Calculated properties

| Formula | Space group | Case | Theory | Remark | Highest optical phonon frequency at Γ [1/cm] | experimental value |
|---|---|---|---|---|---|---|
| AlIn2P2As | Cm | uniaxial strain ∥ [010]: +1% | DFT (PBEsol) | without LO-TO splitting | 412 | - |
| Zr3N | R-3c | (0001) biaxial strain, ε_∥ = -2.25%, ε_⊥ = 0 | DFT (PBEsol) | without LO-TO splitting | 546 | - |
| CoNi3GeSi | P3m1 | - | PET-OMat-S (machine-learned potential) | without LO-TO splitting | 364 | - |
| ε-MoO3 | - | uniaxial strain ∥ [010]: +1.6% | rVV10 | without LO-TO splitting | 992 | unstrained MoO3 (Pnma): highest zone-centre phonon = 996 cm⁻¹ (298 K, b_u Mo-O1 stretch, infrared spectroscopy) |
| Ni3CoGe2Si2 | Pm | - | PET-OMat-S (machine-learned potential) | without LO-TO splitting | 378 | - |
| Al2GaAsSb2 | Imm2 | at 3 GPa | MACE-MPA-0 (machine-learned potential) | without LO-TO splitting | 343 | - |
| Ta2O5 | Cmmm | - | PET-OMAD-S (machine-learned potential) | without LO-TO splitting | 828 | - |
| IrCoMn | Imma | - | SevenNet-l3i5 (machine-learned potential) | not the ground state; without LO-TO splitting | 423 | - |
| rock-salt RbF | Fm-3m | - | PET-MAD-S 1.6 (machine-learned potential) | without LO-TO splitting | 160 | highest zone-centre phonon = 156 cm⁻¹ (far-infrared reflection) |
| Pb2ZrTiO6 | I4/m | - | DFT (PBE) | without LO-TO splitting | 763 | - |
| TaK2AsO6 | Fm-3m | - | PET-OMAD-S (machine-learned potential) | without LO-TO splitting | 839 | - |
| cubic SrTiO3 | Pm-3m | at 16 GPa | rigid-ion Morse (force field) | without LO-TO splitting | 780 | SrTiO3 (cubic perovskite, Pm-3m) at ambient pressure: highest zone-centre phonon = 544 cm⁻¹ (single crystal, 300 K, infrared ellipsometry) |
| CdSnSeTe | R3m | - | DFT-LDA | without LO-TO splitting | 134 | - |
| fluorite-type CoSi2 | Fm-3m | uniaxial strain ∥ [111]: +1.2% | GFN1-xTB (tight binding) | without LO-TO splitting | 335 | - |
| NiMnSeTe | P3m1 | - | PET-OMat-S (machine-learned potential) | without LO-TO splitting | 178 | - |
| Ti2PbSrO6 | I-42m | - | DFT (PBE) | without LO-TO splitting | 775 | - |
| AlCl3 | - | sheet, +2% biaxial strain in its plane | DFT (PBEsol) | without LO-TO splitting | 477 | - |
| ZnPbTe2 | R-3m | - | DFT (PBEsol) | without LO-TO splitting | 119 | - |
| wurtzite InP | P63mc | - | r2SCAN meta-GGA | without LO-TO splitting | 332 | InP (zinc blende, F-43m): highest zone-centre phonon = 302 cm⁻¹ (confocal micro-Raman) |
| Fe3Cr3Ge2 | Amm2 | - | SevenNet-l3i5 (machine-learned potential) | without LO-TO splitting | 295 | - |
| rock-salt InTe | - | at 4 GPa | PET-OMat-S (machine-learned potential) | without LO-TO splitting | 94 | - |
| ZrN | P63/mmc | - | DFT (PBEsol) | without LO-TO splitting | 460 | - |
| MoW2S9 | Cmmm | - | PET-OMAD-S (machine-learned potential) | without LO-TO splitting | 453 | - |
| BiNaTe2 | Fdd2 | - | MACE-MPA-0 (machine-learned potential) | without LO-TO splitting | 118 | - |